1. MgAgSn [I4/mmm, tetragonal], neutral vacancy on the Mg sublattice, 30-atom cell, chemical potentials of the pure elements: HSE (remark: doubtful: it includes the strain energy of another functional's geometry) defect formation enthalpy ΔH$_f$ 0.85 eV
2. ordered Cd$_{0.5}$Hg$_{0.25}$Zn$_{0.25}$S [P-4m2, tetragonal], N-on-S substitution (next to 2 Cd and 2 Hg), 1/16 substitution: GGA-PBEsol theoretical largest energy gap near the Fermi level 0.574 eV, theoretical HOMO-LUMO gap 0.000 eV
3. ScBiSe$_3$(010) surface [P2$_1$/m, monoclinic], 5.9 Å slab: HSEsol theoretical E$_g$^dir 1.499 eV
4. Ge$_7$C [Pmm2, orthorhombic], Mn-on-Ge substitution (site 1 of 5), 1/56 substitution: BEEF-vdW DOS near E$_F$ (about ±0.4 eV) 0.100 states/eV per atom, spin polarization near the Fermi level 16.24 %, total spin moment m$_s$ of the cell 3.292 μ_B, largest local magnetic moment (spin contribution) 3.354 μ_B
5. Sc$_3$RhAl$_3$Si$_2$ [P-62m, hexagonal], Cd-on-Al substitution, 1/9 substitution: GGA-PBEsol DOS near E$_F$ (about ±0.4 eV) 0.344 states/eV per atom
6. ordered Cd$_{0.5}$Hg$_{0.5}$S$_{0.25}$Se$_{0.75}$ [Amm2, orthorhombic]: MACE-MPA-0 (machine-learned potential) transverse acoustic velocity v$_T$ in polycrystalline form 1.435 km/s, Debye temperature Θ$_D$ from the average sound velocity 155.3 K
7. cubic F6K2NaRh(110) surface [Fm-3m], 11.8 Å thick: HSE ionisation energy 6.64 eV
8. BaCuPd2O4 [Ama2]: r²SCAN average nearest-neighbor distance around Pd (CN = 4) 2.106 Å
9. AgHg$_2$InS$_4$ [Cm, monoclinic], Al-on-Hg substitution (site 1 of 2), 1/8 substitution: r²SCAN substitution energy E$_{sub}$ -1.62 eV
10. Au4Cu5Zn [C2/m], (110) surface, 11.2 Å film: HSEsol theoretical VBM–CBM gap 0.00 eV
11. Sb$_6$S$_4$Te$_5$ [Cm, monoclinic]: mBEEF (remark: doubtful: the result may have an error that comes from the set-up or the analysis) conduction-band effective mass 0.20 m_e
12. Na$_2$Cu$_2$ZrS$_4$(001) surface [C2/m, monoclinic], 6.5 Å slab: vdW-DF-cx (remark: doubtful: it includes the strain energy of another functional's geometry) surface energy 0.44 J/m^2
13. Ti$_2$Pd$_2$Ag(100) surface [P4/mbm, tetragonal], 7.4 Å slab: GGA-PBEsol DOS near E$_F$ (about ±0.2 eV) 1.383 states/eV per atom
14. hafnon (hafnium silicate), W-on-Si substitution, 1/8 substitution: GGA-PBEsol (remark: doubtful: two programs disagree under PBEsol) largest local magnetic moment (spin contribution) 0.766 μ_B
15. Ru2Ni2Cu3 [R3m], Ag substituting for Ru (next to 6 Cu and 6 Ru), 12.5% Ag: MS0 DOS near E$_F$ (about ±0.4 eV) 0.827 states/eV per atom
16. Ni$_5$AsTe$_2$, 2D sheet: GGA-PBEsol theoretical HOMO-LUMO gap 0.000 eV
17. Hf$_2$Sn$_2$PtSe$_{10}$ [Cm, monoclinic], 2D sheet, layer count 1: HISS+SOC theoretical VBM–CBM gap 1.61 eV
18. IrRhCo2Al4 [P4/mmm]: r²SCAN (remark: doubtful) theoretical VBM–CBM gap 0.00 eV
19. Hf$_3$Cr$_3$As$_2$P [P-6, hexagonal]: HSE03 volume per atom 14.9 Å³/atom
20. ScIr2Ga4 [R-3m], Si substituting for Ga (10-fold site), 1 in 16: GGA-PBEsol DOS near E$_F$ (about ±0.4 eV) 0.427 states/eV per atom
21. ZrAu(110) surface [P4/mmm, tetragonal], 10.7 Å slab: HSE DOS near E$_F$ (about ±0.2 eV) 0.936 states/eV per atom
22. ordered LuTa$_{0.5}$Nb$_{0.5}$O$_4$ [P2, monoclinic], Ti-on-Lu substitution (site 2 of 2), 1/4 substitution: r²SCAN+rVV10 theoretical largest energy gap near the Fermi level 3.173 eV, theoretical HOMO-LUMO gap 0.645 eV
23. ThPt$_2$ [I4/mmm, tetragonal]: HSE theoretical VBM–CBM gap 0.00 eV; vs lab value: band gap 0 eV (metallic, no gap)
24. D022 titanium trialuminide, W-on-Ti substitution, 1/9 substitution: HSE substitution energy E$_{sub}$ 0.67 eV
25. Sc$_3$CuAl$_2$ [P4/mmm, tetragonal]: WC DOS near E$_F$ (about ±0.4 eV) 0.708 states/eV per atom
26. Ti$_2$NbVO$_8$ [Imm2, orthorhombic]: LDA DOS near E$_F$ (about ±0.4 eV) 0.366 states/eV per atom, spin polarization near the Fermi level 77.16 %, largest local magnetic moment (spin contribution) 1.563 μ_B
27. LaRhSn(10-10) surface [P-62m, hexagonal], 6.4 Å slab: r²SCAN DOS near E$_F$ (about ±0.2 eV) 0.611 states/eV per atom
28. MgCd2STe2 [P3m1], (11-20) surface, 6.6 Å film: r²SCAN theoretical VBM–CBM gap 2.23 eV
29. Ba$_2$LaTaO$_6$ [R-3, rhombohedral], Y-on-Ba substitution, 25% Y substitution: OFR2 theoretical largest energy gap near the Fermi level 3.509 eV, theoretical HOMO-LUMO gap 0.000 eV
30. Sn$_2$PbGe$_2$STe$_4$ [P1, triclinic]: PET-MAD-S 1.6 (machine-learned potential) volume per atom 31.1 Å³/atom
31. CaP4 [P21/c]: PET-OMAD-S+D3(BJ) (machine-learned potential) enthalpy of formation -0.48 eV/atom
32. alpha′-Ag$_3$In, Bi-on-Ag substitution, 1/24 substitution: GGA-PBEsol (remark: doubtful) substitution energy E$_{sub}$ 0.80 eV